First-principles data

- Y3CoZn2 (space group P4/mmm), at 3 gigapascals: LDA net magnetic moment μ 0.02 Bohr magnetons per atom
- CoC4N2H4Br2 (space group Cmmm): SOGGA11 net magnetic moment μ 0.08 Bohr magnetons per atom
- FeRhPd2 (space group P4/mmm), parallel (FM) spin order: SCAN+rVV10 net magnetic moment μ 1.23 Bohr magnetons per atom
- NiPt3 (space group Pm-3m), at the lattice parameters of NiCd3: PBEsol (remark: doubtful) net magnetic moment μ 0.41 Bohr magnetons per atom
- TaCo2 (space group Fd-3m), -3% uniaxial deformation along [111]: HSE06 net magnetic moment μ 1.41 Bohr magnetons per atom
- CrV3C2N2 (space group P-6m2): PBEsol net magnetic moment μ 0.06 Bohr magnetons per atom
- CrAgNi2 (space group F222): SOGGA11 net magnetic moment μ 0.00 Bohr magnetons per atom
- WMnFeZn (space group F-43m), at the lattice parameters of WMnFeAl: r2SCAN net magnetic moment μ 1.19 Bohr magnetons per atom
- VIr4Fe3 (space group I4/mmm): LDA (remark: not the ground state) net magnetic moment μ 0.88 Bohr magnetons per atom
- Co4RhNi (space group P-6m2): PBEsol+SOC net magnetic moment μ 1.31 Bohr magnetons per atom
- Pb2RuTaO6 (space group P4/mmm), +2% biaxial strain in the (110) plane, other dimensions held: AM05 net magnetic moment μ 0.09 Bohr magnetons per atom
- RuAg2Cu3 (space group P3m1), +2.4% biaxial strain in the (0001) plane: vdW-DF-C09 (remark: doubtful) net magnetic moment μ 0.10 Bohr magnetons per atom
- ReRuFeAl (space group F-43m), on the lattice of MnRuFeAl: LDA net magnetic moment μ 0.33 Bohr magnetons per atom
- full-Heusler FeCo2Ga: PBEsol net magnetic moment μ 1.25 Bohr magnetons per atom; vs experiment: saturation moment per atom 1.26 μB
- Rh3VAs4 (space group Pm): HSE06 net magnetic moment μ 0.20 Bohr magnetons per atom
- Pb2FeTaO6 (space group Pmm2), +2% uniaxial deformation along [001]: mBEEF (remark: not the ground state) net magnetic moment μ 0.50 Bohr magnetons per atom
- cubic perovskite SrFeO3 (space group Pm-3m), -1% biaxial strain in the (111) plane: r2SCAN net magnetic moment μ 0.77 Bohr magnetons per atom; vs experiment: unstrained SrFeO3 (Pm-3m): saturation moment per atom 0.7 μB (in a saturating field, 4 K, pulsed-field magnetization along [111])
- Pd2NiIn (space group P4/mmm), on the lattice of Pd2AuIn: PBEsol net magnetic moment μ 0.15 Bohr magnetons per atom
- MnGaO3 (space group P63/mmc): r2SCAN net magnetic moment μ 0.80 Bohr magnetons per atom
- Ca2MnO3 (space group Immm): PBE0 net magnetic moment μ 0.00 Bohr magnetons per atom
- Ta2MnSe4 (space group C2/m), parallel (FM) spin order: LDA net magnetic moment μ 0.63 Bohr magnetons per atom
- MnFeCo2Ni (space group Fmm2), biaxially strained by -2.4% in the (001) plane: PBEsol net magnetic moment μ 1.41 Bohr magnetons per atom
- Ru4Ag2CuNi5 (space group Cm), Cm ordering, 22% unlike pairs: HSE06 net magnetic moment μ 1.07 Bohr magnetons per atom
- L10 NiFe: HSE06 net magnetic moment μ 1.80 Bohr magnetons per atom; vs experiment: Fe0.5Ni0.5 (alloy, Fm-3m): saturation moment per atom 1.65 μB (magnetisation)
- PdF2-type NiF2, up-up-down-down magnetic structure: HSE06 net magnetic moment μ 0.00 Bohr magnetons per atom
- CrZn12 (space group Im-3), at the lattice parameters of CrAl12: PBEsol net magnetic moment μ 0.22 Bohr magnetons per atom
- Fe6InSb (space group P4/mmm): PBEsol net magnetic moment μ 1.65 Bohr magnetons per atom
- BaVCl6 (space group R-3): LDA net magnetic moment μ 0.12 Bohr magnetons per atom
- InGaCrAlO6 (space group R3), 120° spin-spiral state: HSE06 net magnetic moment μ 0.00 Bohr magnetons per atom
- Fe2Co3Al (space group P-3m1): r2SCAN net magnetic moment μ 1.67 Bohr magnetons per atom
- Sc3CoPt2 (space group P4/mmm), at 8 gigapascals: PBEsol+SOC (remark: doubtful) net magnetic moment μ 0.05 Bohr magnetons per atom
- AgCo3CuAl3 (space group P4mm): r2SCAN net magnetic moment μ 0.55 Bohr magnetons per atom